DFT results

Ti2Pt3Cu3 (R32) was studied in DFT (r2SCAN), where its lattice constant a equals 7.035 Å and its lattice constant c equals 8.005 Å.
Within HSE12s, LaNiO6I(11-20) (P312) (7.8 Å thick) is found to have a largest spin moment on one atom of 1.107 μB.
Within WC, GaAlNP(11-20) (P3m1) (7.0 Å thick) is found to have an ionization potential of 5.22 eV.
Within DFT (r2SCAN), Ba3SiO (Pnma) is found to have a lattice constant a of 7.635 Å, a lattice constant b of 10.75 Å and a lattice constant c of 7.537 Å. In the lab, it shows a = 7.581, b = 10.706, c = 7.543 Å (orthorhombic inverse perovskite, ceramic, 300 K, powder XRD, on the paper's own axes).
A neutral Li interstitial in In6GaSb7 (P1) (28-atom cell) was studied in hybrid DFT (HSE06), where its calculated widest gap near the Fermi level equals 0.335 eV and its calculated gap between filled and empty levels equals 0.000 eV.
CoNi4Si10 (I4/m) was studied in DFT (r2SCAN), where its formation energy equals -0.39 eV/atom.
Mn2PtNi9(0001) (P-3m1) (12.3 Å thick) was studied in DFT-PBEsol, where its magnetic moment equals 1.09 μB/atom.
Pb_Ga in Ca2GaAl (Cmcm) (sublattice concentration 1/8) was studied in DFT-PBEsol, where its substitution energy equals 0.09 eV.
Within hybrid DFT (HSE06), Pt4In(1 0 0) (I4/m) (9.4 Å thick) is found to have a calculated band gap of 0.00 eV.
Within DFT (r2SCAN), Cd2CuP2O8(0 0 1) (P-1) (6.5 Å thick) is found to have a magnetic moment of 0.08 μB/atom.
Within DFT (r2SCAN), Pt_Pd (next to 8 Au and 4 Pd) in Pd3Au4Bi (I4/mmm) (sublattice concentration 1/15) is found to have a density of states within about 0.4 eV of the Fermi level of 0.418 states/eV per atom.
Within hybrid DFT (HSE06), Ge3Si6C (R3m) (remark: doubtful: it includes the strain energy of another functional's geometry) is found to have a formation energy of 0.25 eV/atom.
Within PBEsol+DMFT, neutral Vac_Ni (next to 10 Ni and 2 Sb) in Ni8Sb (I4/mmm) (27-atom supercell) is found to have a largest lasting moment of a d shell in the paramagnet of 0.316 μB and a largest instantaneous moment of a d shell of 1.028 μB.
Within GFN1-xTB (tight binding), Bi_Zr in ZrWMo2S8 (P3m1) (sublattice concentration 1/4) (remark: doubtful: it relaxed to a cell whose proportions differ from the given one's by over 8%) is found to have a density of states within about 0.4 eV of the Fermi level of 0.115 states/eV per atom.
A film, in (100) orientation, of CaMgGa2Al (approx. thickness 11 Å, Sn instead of the outermost Al) was studied in DFT (LDA), where its density of states within about 0.2 eV of the Fermi level equals 0.420 states/eV per atom.
Ru5Co2 (R-3m) was studied in DFT-PBEsol, where its formation energy equals 0.16 eV/atom.
Within DFT-PBEsol, La3AuGa2 (P4/mmm) (remark: without LO-TO splitting) is found to have a highest zone-center phonon of 130 cm-1.
Within r2SCAN+D3(BJ), a neutral Cl vacancy (1-fold site) in TaCl3Br (Immm) (30-atom cell, from the pure elements) is found to have a formation energy of 3.04 eV.
Mn3FeNi2 (P4/mmm) was studied in MEAM (force field) (remark: without LO-TO splitting), where its highest zone-center phonon equals 301 cm-1.
Au2Ag7 (P-31m) was studied in HISS, where its calculated band gap equals 0.00 eV.
Within AM05, Pd7SnP2(1 1 0) (Fmmm) (7.9 Å thick) is found to have a density of states within about 0.2 eV of the Fermi level of 0.414 states/eV per atom.
Within hybrid DFT (HSE06), RbAgF2(10-10) (R-3m) (11.8 Å thick) is found to have an electron affinity of 2.68 eV.
Neutral Vac_Pt (next to 4 Pd, 6 Pt and 2 Zn) in Pt5Pd2Zn (C2/m) (32-atom supercell) was studied in AM05, where its density of states within about 0.4 eV of the Fermi level equals 1.047 states/eV per atom.
A film, in (100) orientation, of ScHfCu (approx. thickness 8 Å, Li instead of the outermost Cu) was studied in DFT-PBEsol, where its calculated band gap equals 0.00 eV.